Simulation summary

formula	space group	system	functional	result	observed
Na3Ca3NiAs4	P6_3mc, hexagonal	-	GGA-PBE	maximum local spin moment 0.000 μ_B	-
VP2O7	P2_1, monoclinic	-	PBEsol+U	maximum local spin moment 1.005 μ_B	-
LiMnAs	P4/nmm	-	r²SCAN	maximum local spin moment 4.096 μ_B	ordered moment 3.72 μB (tetragonal, antiferromagnetic, for Mn, 1.6 K, neutron powder diffraction)
Ba3BVO7	P6_3mc, hexagonal	-	PBE+U	maximum local spin moment 0.000 μ_B	-
NaLiFe2F6	Amm2, orthorhombic	ferromagnetically ordered	LDA+U	maximum local spin moment 3.449 μ_B	-
fluorite-type CrO2	-	-	r²SCAN	maximum local spin moment 2.129 μ_B	-
GdBi2O4I	P4/mmm	-	GGA-PBEsol	maximum local spin moment 6.777 μ_B	-
MnI2	-	nanosheet, uniaxial Δa/a_0 = +2%, with a the shortest lattice vector	MS2	maximum local spin moment 4.430 μ_B	-
Ti3VO8	P-4m2, tetragonal	under uniaxial strain of +1.6% in the [001] direction	rSCAN	maximum local spin moment 1.052 μ_B	-
Gd2V2MoCr4	P2_1/c, monoclinic	-	PBE+U	maximum local spin moment 6.960 μ_B	-
YFeAl	Amm2, orthorhombic	-	GGA-PBE	maximum local spin moment 2.040 μ_B	-
CsK7Fe2O6	C2/m, monoclinic	-	r²SCAN	maximum local spin moment 3.530 μ_B	-
BiMn2VO7	Cm, monoclinic	-2% (001) biaxial strain	PBE+U	maximum local spin moment 3.827 μ_B	-
Ba3MgVO6	C2/c, monoclinic	-	PBE+U	maximum local spin moment 0.990 μ_B	-
Co3O4	Fd-3m, cubic	P = 3 GPa	GGA-PBE	maximum local spin moment 2.270 μ_B	Co3O4 (Fd-3m) at ambient pressure: ordered moment 3.25 μB (for Co, 4.2 K, Co2+ site)
MnPdPt2O6	Cmmm, orthorhombic	-	r²SCAN	maximum local spin moment 4.510 μ_B	-
EuRe6Fe6	Immm, orthorhombic	-	PBE+U	maximum local spin moment 6.630 μ_B	-
MnCoF4	Cmm2, orthorhombic	under uniaxial strain of +1.6% in the [010] direction	GGA-PBE	maximum local spin moment 4.548 μ_B; E_strain 0.974 meV/atom; σ_uniaxial (tensile > 0) 1.971 GPa	-
VAl3O6	R3, rhombohedral	-	LDA	maximum local spin moment 1.639 μ_B	-
CdCo7O8	Cm, monoclinic	-	PBE+U	maximum local spin moment 2.650 μ_B	-
AgCrTe2	R3m	-	r2SCAN+rVV10	maximum local spin moment 3.178 μ_B	-
Ni3Cu5In4	P6_3/mmc, hexagonal	-	GGA-PBE	maximum local spin moment 0.000 μ_B	-
LiMnO2	P-1, triclinic	-	SCAN	maximum local spin moment 3.563 μ_B	LiMnO2 (Pmmn): ordered moment 3.69 μB (for Mn, 11 K, neutron powder diffraction)
H12CuSiN2O6	P-1, triclinic	-	vdW-DF-C09	maximum local spin moment 0.559 μ_B	-